DFT results

Q: What does DFT (PBEsol) give for a two-dimensional (2D) nanosheet of GeSSe?
A: The calculated gap between filled and empty levels is 0.080 eV.

Q: What does optB88-vdW give for neutral V_O (next to 1 Ta and 2 Y) in YTaO₄ (space group I-4m2) (30-site supercell) (remark: doubtful)?
A: The net spin moment of the cell is 0.222 μB and the largest spin moment on one atom is 0.060 μB.

Task: estimate the HSE06@PBE result for a (10-10)-oriented surface of ordered Mg₀.₅Zn₀.₅O (space group R-3m) (thickness t = 4.4 Å).
Answer: calculated band gap 2.50 eV
In the lab, Mg0.5Zn0.5O (alloy) shows a band gap of 4.5 eV (film).

Q: What does DFT-LDA give for 2H-LaBr₂ (space group P6₃/mmc)?
A: The volume is 31.3 Å³/atom.
In the lab, it shows a volume of 33.71 Å³/atom (diffraction).

Q: What does DFT (PBE) give for CoNiSi₄ (space group P4/nmm)?
A: The density of states within about 0.4 eV of the Fermi level is 0.205 states/eV per atom.

Task: estimate the r2SCAN meta-GGA result for Ni substituting for Cu in MgCuP (space group Pnma) (1 in 8).
Answer: substitution energy -0.28 eV

Q: What does DFT (PBE) give for Ba₂Pb₂ZrNb₃O₁₂ (space group I4mm) (remark: doubtful: it includes the strain energy of another functional's geometry)?
A: The energy of mixing from BaPbNb2O6 and BaPbZr2O6 in the P4/mmm structure is 12.09 meV/atom.

Q: What does rev-vdW-DF2 give for SnBiSbSe₄ (space group R3m)?
A: The lattice constant a is 4.141 Å and the lattice constant c is 39.57 Å.

Task: estimate the DFT-LDA result for the (110) surface of zinc-blende InP (space group F-43m) (16.6 Å film).
Answer: ionization energy 5.28 eV
Experiment gives it an ionisation energy of 5.69 eV (zincblende, (110) face, 300 K, photoemission).

Task: estimate the DFT (PBE) result for a (10-10)-oriented surface of 4H-ZnS (thickness t = 10.0 Å).
Answer: electron affinity 3.94 eV
In experiments on ZnS (phase not stated), the electron affinity is 3.9 eV (300 K).

Task: estimate the r2SCAN meta-GGA result for neutral Fᵢ in B2 CsCl (32-site supercell).
Answer: largest shift of a host atom 0.391 Å

Q: What does r2SCAN meta-GGA give for CaF₂ (space group Pmc2₁)?
A: The lattice constant a is 3.475 Å, the lattice constant b is 4.138 Å, the lattice constant c is 5.914 Å, the density is 3.049 g/cm³, the mean distance to the nearest neighbour is 2.266 Å and the shortest distance between two atoms is 2.206 Å.
As measured, CaF2 (Fm-3m) has a density of 3.19 g/cm³ (single crystal).

Task: estimate the MACE-MPA-0 (machine-learned potential) result for Bi₂O₂Te (space group I4/mmm).
Answer: volume 20.6 Å³/atom

Q: What does PET-OMat-S (machine-learned potential) give for Ca₃S₂Se (space group P-6m2) (remark: without LO-TO splitting)?
A: The top optical phonon is 308 cm-1.

Q: What does DFT (PBEsol) give for neutral Al_P in AlGaNP (space group R3m) (28-site supercell)?
A: The calculated widest gap near the Fermi level is 0.434 eV and the calculated gap between filled and empty levels is 0.434 eV.

Task: estimate the DFT (PBE) result for the (11-20) surface of Ga2AlP3 (space group P3m1) (3.9 Å film).
Answer: ionization energy 5.74 eV

Q: What does r2SCAN meta-GGA give for neutral Fᵢ in ordered Ge₀.₂₅Si₀.₇₅O₂ (space group C2) (24-atom simulation cell, with respect to the elemental phases)?
A: The defect formation energy is 0.39 eV.

Task: estimate the DFT (PBE) result for the (100) surface of CuBiOTe (space group P4/nmm) (8.1 Å film).
Answer: surface energy 0.26 J/m2

Q: What does DFT (PBEsol) give for a (11-20)-oriented surface of CuPt-type In₀.₅Ga₀.₅P (thickness t = 8.0 Å)?
A: The electron affinity is 4.06 eV.

Task: estimate the WC result for neutral V_Se (site 1 of 3) in Al₂Se₃ (space group Cc) (30-site supercell).
Answer: calculated widest gap near the Fermi level 1.885 eV and calculated gap between filled and empty levels 1.885 eV
Experiment gives undoped Al2Se3 (α, monoclinic, Cc) a band gap of 3.1 eV.

Q: What does DFT (PBEsol) give for Mg2SnSiO6 (space group R3)?
A: The density is 4.838 g/cm³, the mean distance to the nearest neighbour is 1.882 Å, the lattice constant a is 5.043 Å, the lattice constant c is 13.62 Å, the mean distance from Si to its 6 nearest neighbours is 1.825 Å and the mean distance from Sn to its 6 nearest neighbours is 2.073 Å.

Q: What does DFT (PBE) give for the (11-20) surface of Ti2PBr (space group P-6m2) (10.0 Å film)?
A: The work function is 3.86 eV.

Q: What does DFT (PBEsol) give for the (010) surface of LiAsSe2 (space group Cc) (5.4 Å film)?
A: The ionization energy is 5.32 eV.

Q: What does DFT-LDA give for Bi_Zr in ZrO₂ (space group Ccce) ((110)-oriented, in-plane biaxial strain of +2%, 1 of 8 sites doped)?
A: The net spin moment of the cell is 0.977 μB and the largest spin moment on one atom is 0.168 μB.